DFT results

## Ag$_2$Cu$_2$Al intermetallic (I4mm, no. 107)
DFT-PBEsol results
density of states within about 0.2 eV of the Fermi level: 0.260 states/eV per atom

## Ga$_3$AlN$_3$P (P3m1, no. 156), +1.5% biaxial strain in the (0001) plane
PBE+D3(BJ) results
density of states within about 0.2 eV of the Fermi level: 0.059 states/eV per atom

## AgIn$_2$Sn$_2$ intermetallic (I4mm, no. 107), -2.25% biaxial strain in the (001) plane, other dimensions held
PBE+D3(BJ) results
density of states within about 0.2 eV of the Fermi level: 0.444 states/eV per atom
energy relative to the unstrained cell: 9.206 meV/atom
mean in-plane stress, positive in tension: -2.738 GPa

## δ-WN (P-6m2)
DFT-r2SCAN results
density of states within about 0.2 eV of the Fermi level: 0.493 states/eV per atom
mean Fermi velocity: 7.289 10⁵ m/s

## CTa2 (P-3m1), on the lattice of CV2
DFT-PBE results
density of states within about 0.2 eV of the Fermi level: 0.348 states/eV per atom
mean Fermi velocity: 4.809 10⁵ m/s

## Ag$_3$In intermetallic (P-6m2, no. 187)
DFT-PBEsol results
remark: doubtful
density of states within about 0.2 eV of the Fermi level: 0.283 states/eV per atom
mean Fermi velocity: 9.419 10⁵ m/s

## B$_2$NSb (R3m, no. 160)
PW91 results
density of states within about 0.2 eV of the Fermi level: 0.185 states/eV per atom
mean Fermi velocity: 4.083 10⁵ m/s

## sodium mercury phosphide NaHgP (P4/nmm, no. 129)
DFT-PBEsol results
remark: doubtful
density of states within about 0.2 eV of the Fermi level: 0.074 states/eV per atom

## Rh$_3$Ge$_2$Se$_2$ (R-3m, no. 166), on the lattice of Rh3Pb2Se2
DFT-PBE results
density of states within about 0.2 eV of the Fermi level: 0.428 states/eV per atom

## Si$_4$C$_3$Ge (Amm2, no. 38), -2% uniaxial strain along [001]
DFT-PBEsol results
density of states within about 0.2 eV of the Fermi level: 0.104 states/eV per atom
energy relative to the unstrained cell: 3.133 meV/atom
uniaxial stress, positive in tension: -3.627 GPa

## Co3PtSi4 (R3), +3.6% shear strain between [0001] and [1-100]
RPBE results
density of states within about 0.2 eV of the Fermi level: 0.432 states/eV per atom

## AgCu$_3$Ni$_2$Sn$_2$ intermetallic (Amm2, no. 38), at 8 GPa
DFT-PBE results
density of states within about 0.2 eV of the Fermi level: 0.425 states/eV per atom

## PdNi intermetallic (R-3m, no. 166), +2% biaxial strain in the (0001) plane
DFT (LDA) results
density of states within about 0.2 eV of the Fermi level: 1.622 states/eV per atom
mean Fermi velocity: 2.864 10⁵ m/s
spin polarisation near the Fermi level: -71.39 %
largest spin moment on one atom: 0.765 μB
energy relative to the unstrained cell: 11.37 meV/atom
mean in-plane stress, positive in tension: 7.261 GPa

## Cd$_5$Al$_3$ intermetallic (Amm2, no. 38)
optB86b-vdW results
density of states within about 0.2 eV of the Fermi level: 0.367 states/eV per atom

## GaAlNSb (P3m1, no. 156)
DFT-PBE results
density of states within about 0.2 eV of the Fermi level: 0.367 states/eV per atom
mean Fermi velocity: 6.079 10⁵ m/s

## platinum silicide (P2$_1$3, no. 198), on the lattice of CoSi
DFT-PBE results
remark: doubtful
density of states within about 0.2 eV of the Fermi level: 0.233 states/eV per atom

## platinum palladium cobalt silicide PtPdCo$_2$Si$_4$ (Pm, no. 6)
DFT-PBEsol results
density of states within about 0.2 eV of the Fermi level: 0.292 states/eV per atom

## CoNiGeSi (Pmmm, no. 47), at 9 GPa
DFT (LDA) results
density of states within about 0.2 eV of the Fermi level: 0.545 states/eV per atom
mean Fermi velocity: 4.785 10⁵ m/s

## L12 Pd3Fe (Pm-3m)
DFT-r2SCAN results
density of states within about 0.2 eV of the Fermi level: 0.618 states/eV per atom
mean Fermi velocity: 3.874 10⁵ m/s
spin polarisation near the Fermi level: -48.47 %
largest spin moment on one atom: 3.504 μB
lab value: ordered moment = 3 μB (for Fe, atomically ordered, neutron diffraction)

## NiSbTe$_4$ (P2/m, no. 10), +1.6% uniaxial strain along [100]
DFT (LDA) results
density of states within about 0.2 eV of the Fermi level: 0.584 states/eV per atom

## ordered CGe$_{0.5}$Si$_{0.5}$ (C2/m, no. 12), at 1.5 GPa
PBE+D3 results
density of states within about 0.2 eV of the Fermi level: 0.152 states/eV per atom

## AuBi$_3$ intermetallic (P4/mmm, no. 123)
DFT-r2SCAN results
remark: doubtful
density of states within about 0.2 eV of the Fermi level: 0.386 states/eV per atom
mean Fermi velocity: 11.79 10⁵ m/s
energy relative to the Fm-3m structure: -110.9 meV/atom

## Cu2NiSnSe4 (I-4), +0.5% biaxial strain in the (110) plane
DFT-PBEsol results
density of states within about 0.2 eV of the Fermi level: 0.713 states/eV per atom
energy relative to the unstrained cell: 0.283 meV/atom
mean in-plane stress, positive in tension: 0.419 GPa

## W (Im-3m)
RPBE results
density of states within about 0.2 eV of the Fermi level: 0.449 states/eV per atom
mean Fermi velocity: 7.917 10⁵ m/s

## niobium molybdenum selenide NbMoSe$_4$, atomically thin sheet
DFT-PBE results
density of states within about 0.2 eV of the Fermi level: 0.634 states/eV per atom

## ordered Ta$_{0.5}$Nb$_{0.5}$S$_2$ (P-6m2, no. 187), +2.4% biaxial strain in the (0001) plane
rev-vdW-DF2 results
density of states within about 0.2 eV of the Fermi level: 0.893 states/eV per atom
energy relative to the unstrained cell: 17.70 meV/atom
mean in-plane stress, positive in tension: 5.828 GPa

## Pd$_2$AgLi intermetallic (Fm-3m, no. 225), on the lattice of Pd2AgCu
DFT-r2SCAN results
remark: doubtful
density of states within about 0.2 eV of the Fermi level: 0.281 states/eV per atom

## fluorite-type Al$_2$Cu (Fm-3m, no. 225)
DFT-PBEsol results
density of states within about 0.2 eV of the Fermi level: 0.280 states/eV per atom
mean Fermi velocity: 11.46 10⁵ m/s
shear modulus (Hill average): 59.15 GPa
Young's modulus (Hill average): 148.7 GPa
elastic constant C11: 169.7 GPa
elastic constant C12: 68.40 GPa
lab value: Al2Cu (I4/mcm): shear modulus = 41.4 GPa (4.2 K, ultrasonic pulse-echo); Al2Cu (body-centred tetragonal, I4/mcm): Young's modulus = 105 GPa

## W$_4$Mo$_3$ intermetallic (Fmmm, no. 69), +0.5% biaxial strain in the (001) plane
LAK results
density of states within about 0.2 eV of the Fermi level: 0.436 states/eV per atom
energy relative to the unstrained cell: 1.138 meV/atom
mean in-plane stress, positive in tension: 2.447 GPa

## palladium nickel germanide PdNiGe$_2$ (Pmc2$_1$, no. 26), -2.25% uniaxial strain along [010], other dimensions held
PW91 results
density of states within about 0.2 eV of the Fermi level: 0.245 states/eV per atom

## titanium molybdenum nitride TiMoN (Cmmm, no. 65)
DFT-PBEsol results
density of states within about 0.2 eV of the Fermi level: 0.774 states/eV per atom

## ordered In$_{0.5}$Ga$_{0.5}$P (Pmmn, no. 59)
LAK results
density of states within about 0.2 eV of the Fermi level: 0.457 states/eV per atom